First-principles data

| Compound | Space group | System | Functional | Remark | me* [m₀] | expt. |
|---|---|---|---|---|---|---|
| monoclinic ordered InZr0.5Ti0.5F5 | C2/m, no. 12 | - | DFT (r2SCAN) | doubtful | 9.23 | - |
| monoclinic C20H28Br2O4 | P21/c, no. 14 | at p = 4 GPa | rVV10 | doubtful | 4.79 | - |
| rhombohedral NaBrI6 | R-3m, no. 166 | - | DFT (r2SCAN) | - | 0.21 | - |
| zinc-blende CdS | - | +2% strain applied along the [110] axis | DFT (r2SCAN) | - | 0.15 | unstrained CdS (wurtzite, P63mc): electron mass = 0.204 m_e (300 K) |
| trigonal CaSbAsO6 | P312, no. 149 | - | LMBJ | - | 0.62 | - |
| wurtzite InP | P63mc | +2.25% shear strain between [0001] and [1-100] | vdW-DF-cx | - | 0.04 | InP (P63mc): electron mass = 0.078 m_e (nanostructure, along c, magneto-photoluminescence up to 29 T) |
| rhombohedral BaNiF6 | R-3m, no. 166 | (0001) biaxial strain, ε = +1.5% | r2SCAN-L | doubtful | 2.30 | - |
| trigonal ordered Hf0.8Zr0.2S1.2Se0.8 | P3m1, no. 156 | - | r2SCAN+D3(BJ) | doubtful: the result may have an error that comes from the set-up or the analysis | 0.65 | - |
| CaPbY4O8 | F-43m | - | DFT (PBEsol) | doubtful | 0.66 | - |
| monoclinic Al8C2S7O | Cm, no. 8 | (010)-plane biaxial strain: +1.5%, cell clamped out of plane | MS-PBEl | - | 0.34 | - |
| orthorhombic Ti3Pd3GeSi2 | Imm2, no. 44 | - | DFT (PBEsol) | doubtful | 1.12 | - |
| orthorhombic NaAs3O4I2 | Amm2, no. 38 | at p = 8 GPa | r2SCAN+D3(BJ) | - | 0.36 | - |
| Ga5AlP2Sb4 | C2 | -1.6% biaxial strain in the (001) plane | DFT (r2SCAN) | - | 0.10 | - |
| cubic ordered Rb0.25Li0.75TaO3 | Im-3, no. 204 | - | DFT (PBEsol) | doubtful | 0.48 | - |
| tetragonal CTe2 | P42/mnm, no. 136 | at p = 1.5 GPa | HSE06+D3(BJ) | - | 0.46 | - |
| monoclinic C28H32CdO9 | C2, no. 5 | at p = 1.5 GPa | mBEEF | - | 3.06 | - |
| triclinic Ta2O5 | P-1, no. 2 | at the lattice parameters of V2O5 | rev-vdW-DF2 | - | 1.43 | - |
| C4H10N4Te2 | P-1 | at 4 GPa | r2SCAN+D3(BJ)-ATM | - | 2.16 | - |
| cubic Ba2ZnWO6 | Fm-3m, no. 225 | at the lattice parameters of Sr2ZnWO6 | r2SCAN+rVV10 | - | 1.46 | - |
| rhombohedral Ga3N2P | R32, no. 155 | - | hybrid DFT (HSE06) | - | 0.26 | - |
| chalcopyrite CuAlS2 | - | (001) biaxial strain, ε = +1% | DFT (PBEsol) | - | 0.20 | unstrained CuAlS2 (I-42d): electron mass = 0.12 m_e (single crystal, exciton reflectivity analysis) |
| triclinic ordered CuZn0.5Cd0.5GaS3 | P1, no. 1 | (001) biaxial strain, ε = +2.4% | DFT (PBEsol) | - | 0.10 | - |
| monoclinic C6H3F3 | C2/c, no. 15 | - | r2SCAN+D3(BJ) | - | 3.04 | - |
| orthorhombic Pb4O2TeSe | Amm2, no. 38 | - | DFT (PBEsol) | doubtful: the gap is so narrow that the bands may be inverted | 0.39 | - |